First-principles data

When Ga2GeSiO7 [Cm] is calculated with GGA-PBEsol, the density ρ is 4.896 g cm⁻³, the nearest-neighbor distance averaged over all atoms is 1.733 Å, the a is 6.161 Å, the lattice parameter b is 8.247 Å, the cell parameter along the c axis is 4.842 Å and the conventional unit cell angle β is 103.8 deg. We ran GGA-PBEsol on AuAg2Bi2 [Cmce, No. 64] and found that its density ρ is 12.23 g cm⁻³, its nearest-neighbor distance averaged over all atoms is 2.875 Å, its a is 10.54 Å, its lattice parameter b is 8.573 Å, its cell parameter along the c axis is 4.993 Å and its average of the 9 shortest interatomic distances from the Bi site is 3.190 Å. When Zn3Se2Te [P-3m1, No. 164] is calculated with GGA-PBEsol, the density ρ is 6.748 g cm⁻³, the nearest-neighbor distance averaged over all atoms is 2.665 Å, the a is 3.787 Å, the cell parameter along the c axis is 9.545 Å and the average of the 6 shortest interatomic distances from the Zn site is 2.706 Å. When Ga3PAs2 [Cmc21, No. 36] is calculated with r²SCAN, the density ρ is 4.937 g cm⁻³, the nearest-neighbor distance averaged over all atoms is 2.391 Å, the a is 11.82 Å, the lattice parameter b is 6.827 Å, the cell parameter along the c axis is 6.500 Å and the average of the 4 shortest interatomic distances from the Ga site is 2.422 Å. When ZrSi3O8 [C2/m] is calculated with GGA-PBEsol, the density ρ is 4.656 g cm⁻³, the nearest-neighbor distance averaged over all atoms is 1.815 Å, the a is 8.587 Å, the lattice parameter b is 5.771 Å, the cell parameter along the c axis is 4.372 Å and the conventional unit cell angle β is 92.52 deg. When Pb3ZnSe4 [R-3m, No. 166] is calculated with GGA-PBE, the density ρ is 7.667 g cm⁻³, the nearest-neighbor distance averaged over all atoms is 2.969 Å, the a is 4.237 Å, the cell parameter along the c axis is 41.91 Å and the average of the 6 shortest interatomic distances from the Se site is 3.011 Å. We ran GGA-PBE on tetragonal SrTiO3 [I4/mcm, No. 140] and found that its density ρ is 5.003 g cm⁻³, its nearest-neighbor distance averaged over all atoms is 2.111 Å, its a is 5.555 Å, its cell parameter along the c axis is 7.893 Å and its average of the 6 shortest interatomic distances from the Ti site is 1.972 Å. Experimentally, it has a = 5.51, c = 7.798 Å (tetragonal, below 105 K). Experimentally, SrTiO3 (Pm-3m) has a density of 5.04 g/cm³. When WTaSe3Te [P3m1, No. 156] is calculated with PBE+D3(BJ), the density ρ is 9.348 g cm⁻³, the nearest-neighbor distance averaged over all atoms is 2.597 Å, the a is 3.395 Å, the cell parameter along the c axis is 12.98 Å and the average of the 6 shortest interatomic distances from the Ta site is 2.671 Å. We ran GGA-PBEsol on wurtzite MgTe [P63mc] and found that its density ρ is 3.775 g cm⁻³, its nearest-neighbor distance averaged over all atoms is 2.788 Å, its a is 4.562 Å, its cell parameter along the c axis is 7.413 Å and its average of the 4 shortest interatomic distances from the Mg site is 2.789 Å. Experimentally, it has a density of 3.86 g/cm³ (wurtzite, calculated density) and a = 4.54, c = 7.395 Å. We ran GGA-PBEsol on Na2SnCSiO7 [P21/m, No. 11] and found that its density ρ is 3.287 g cm⁻³, its nearest-neighbor distance averaged over all atoms is 1.656 Å, its a is 5.278 Å, its lattice parameter b is 6.648 Å, its cell parameter along the c axis is 9.125 Å and its conventional unit cell angle β is 91.63 deg. We ran GGA-PBEsol on CsRbGa2BrCl5 [Imm2, No. 44] and found that its density ρ is 3.630 g cm⁻³, its nearest-neighbor distance averaged over all atoms is 2.697 Å, its a is 7.275 Å, its lattice parameter b is 7.316 Å, its cell parameter along the c axis is 10.57 Å and its average of the 6 shortest interatomic distances from the Ga site is 2.601 Å. We ran GGA-PBE on BaEuSi4 [P-3m1, No. 164] and found that its density ρ is 4.808 g cm⁻³, its nearest-neighbor distance averaged over all atoms is 2.664 Å, its a is 4.038 Å, its cell parameter along the c axis is 9.825 Å and its average of the 6 shortest interatomic distances from the Eu site is 3.056 Å.